First-principles data

- GaAl2PAs2 (space group Imm2), (010) surface, 18.0 Å film: PBE+SOC conduction band minimum below the vacuum level 4.22 eV
- GaAlInP3 (space group P3m1): PBEsol cell parameter a 3.957 angstrom, c 9.700 angstrom
- delta′-dititanium nitride, P substituting for N, 1 in 10: PBEsol (remark: doubtful: it includes the strain energy of another functional's geometry) substitution energy E_sub 4.28 eV
- Al5InAs6 (space group Cm), (010) surface, 18.3 Å film: PBE ionisation energy 5.23 eV
- zinc-blende InP (space group F-43m), (110) surface, 8.4 Å film: LDA conduction band minimum below the vacuum level 4.33 eV; vs measured: electron affinity = 4.4 eV ((110) face, derived from the photoelectric threshold)
- Sc2Se2Te, neutral Se vacancy (6-fold site) in a sheet, 35-atom cell: PBE (remark: doubtful) ionisation energy 5.25 eV
- TiNbN2 (space group P4/mmm): PET-OMAD-S (machine-learned potential) volume per atom 10.0 Å^3/atom
- zinc-blende BP (space group F-43m), (110) surface, 11.2 Å film: HSE06 computed band gap 1.06 eV; vs measured: bulk BP (zinc blende, F-43m): band gap = 2.0 eV
- hexagonal nickel(II) telluride, (11-20) surface, 6.0 Å film: PBEsol workfunction 4.70 eV
- PdIr2 (space group I4/mmm), Ni substituting for Ir, under -0.8% of biaxial strain in the (001) plane, 1 in 18: MACE-MPA-0 (machine-learned potential) substitution energy E_sub -0.18 eV
- CrSiTe3 (chromium silicon telluride) (space group R-3), I substituting for Te, 1 in 18: r2SCAN+rVV10 (remark: doubtful) total magnetic moment per cell 19 μ_B
- ZnSiN2 (zinc silicon nitride) (space group R3m), S substituting for N (next to 1 Si), 1 in 14: PBE (remark: doubtful) substitution energy E_sub 2.01 eV
- perovskite AlTi3C, neutral Al vacancy, 35-atom cell: LDA mean density of states in a window of roughly ±0.4 eV centred on EF 0.735 states/eV per atom
- Al4GaInAs6 (space group C222): rev-vdW-DF2 hole conductivity effective mass (directional harmonic mean) 0.158 mₑ, maximum phonon frequency at Γ (simulation cell) 370.8 cm-1
- NbWCN (space group Pmm2), neutral N vacancy, 32-atom cell: PBE mean density of states in a window of roughly ±0.4 eV centred on EF 0.261 states/eV per atom
- WTaCN (space group Pmm2), B substituting for C, 1 in 8: PBEsol cell parameter a 2.852 angstrom, unit cell dimension b 2.928 angstrom, c 5.060 angstrom, average distance from the impurity site to the 6 nearest atoms 2.224 angstrom, per-atom volume change ΔV/V0 0.564 %